Simulation summary

| Compound | Space group | Case | Theory | Remark | Result | experiment |
|---|---|---|---|---|---|---|
| tetragonal PTO | No. 99 | -1.2% axial strain in the [100] direction | DFT (PBE) | - | E_strained − E_unstrained 0.730 meV per atom; uniaxial normal stress (compression negative) -1.417 GPa | - |
| ZrO2 (zirconium dioxide) | No. 137 | +2.4% axial strain in the [110] direction | DFT (PBEsol) | - | softest optical mode frequency at q = 0 (negative if unstable) 87.18 cm⁻¹; ε_∞ (isotropic average) 5.612; n_avg (long-wavelength limit, mean over directions) 2.369 | ZrO2 (tetragonal, P42/nmc): refractive index 2.05 (film, visible region, approximate); unstrained ZrO2 (tetragonal, P42/nmc): electronic permittivity 4.9 (average over directions) |
| SnSiO4 | C2 | -3% uniaxial strain along [001] | DFT (PBE) | - | cell length a 5.292 Å; b 9.508 Å; unit-cell parameter c 8.727 Å; volumetric mass density 3.189 g/cc; ⟨d_NN⟩ 1.706 Å; minimum distance from Si to its nearest neighbors 1.621 Å | - |
| SrAl2ZrO6 | No. 123 | - | DFT-LDA | doubtful: it includes the strain energy of another functional's geometry | formation enthalpy -3.32 eV atom⁻¹ | - |
| MnFe3 | No. 123 | - | MEAM (force field) | - | E − E(P2/m) 7.93 meV per atom | - |
| Al3PAsSb | No. 44 | - | HSE06 hybrid DFT | - | computed smallest valence-to-conduction band gap at the same k-point 1.882 eV | - |
| ThCr2Si2-type Co2ScSi2 | - | - | MACE-MPA-0 (machine-learned potential) | - | volume per atom 13.7 Å^3/atom | - |
| GdRu2Ge2 | No. 139 | +1% (001) biaxial strain | DFT (PBEsol) | - | volume per atom 17.7 Å^3/atom | - |
| CdV2Se4 | No. 227 | - | WC | - | mean density of states in a window of roughly ±0.4 eV centred on E_F 0.834 states/eV per atom; spin polarization near the Fermi level 98.86 %; largest on-site spin moment 2.139 μB | - |
| ScTaNi2Ga2 | No. 26 | - | r2SCAN+rVV10 | - | computed band-gap energy 0.00 eV | - |
| In4GaSb5 | No. 160 | - | r2SCAN meta-GGA | doubtful | mean density of states in a window of roughly ±0.2 eV centred on E_F 0.016 states/eV per atom | - |
| In4AlP2Sb3 | Imm2 | -0.5% biaxial strain in the (001) plane | DFT (PBEsol) | - | computed band-gap energy 0.00 eV | - |
| chalcopyrite copper gallium selenide | - | under 4 GPa | HSE06 hybrid DFT | - | computed band-gap energy 1.40 eV | CuGaSe2 (chalcopyrite, I-42d) at ambient pressure: band gap 1.68 eV |
| YSc2N3 | No. 139 | +0.8% (001) biaxial strain | BLYP | - | volume per atom 13.2 Å^3/atom | - |
| ScAl3O6 | No. 6 | lattice parameters set to GaAl3O6 values | DFT (PBE) | - | electron band mass 0.45 m_0 | - |
| Mo4S3Se5 | No. 156 | P3m1-ordered, unlike-pair fraction 10% | PBE+D3(BJ) | - | volume per atom 18.8 Å^3/atom | - |
| VZrS2Te2 | No. 187 | lattice parameters set to WZrS2Te2 values | optB88-vdW | - | net magnetization 0.11 μ_B/atom | - |
| ScGaN2 | No. 12 | - | PET-OMat-S (machine-learned potential) | - | volume per atom 10.8 Å^3/atom | - |
| SnAu | P63/mmc | - | r2SCAN+SOC | doubtful | avg. Fermi velocity v_F 8.303 10⁵ m/s | - |
| gahnite (zinc aluminate) | - | +3% (001) biaxial strain, out-of-plane dimension fixed | DFT (PBE) | without LO-TO splitting | highest phonon wavenumber at q = 0 (without LO–TO splitting) 685 cm⁻¹ | unstrained ZnAl2O4 (Fd-3m): highest zone-centre phonon 758 cm⁻¹ (single crystal, Raman) |
| Cd3HgTe4 | No. 8 | -1% (100) biaxial strain | DFT (PBEsol) | - | E_strained − E_unstrained 1.763 meV per atom; mean in-plane normal stress in the tension-positive convention -0.746 GPa | - |
| Mn3Fe2O5 | No. 166 | - | DFT-LDA | - | mean density of states in a window of roughly ±0.2 eV centred on E_F 0.705 states/eV per atom; spin polarization near the Fermi level -5.14 %; largest on-site spin moment 4.282 μB | - |
| 2H-tungsten disulphide | No. 194 | - | rev-vdW-DF2 | without LO-TO splitting | highest phonon wavenumber at q = 0 (without LO–TO splitting) 430 cm⁻¹ | highest zone-centre phonon 438.3 cm⁻¹ (powder, 300 K, infrared reflectance) |
| SrPbZr2O6 | Pmm2 | - | DFT (PBEsol) | - | computed band-gap energy 3.23 eV | - |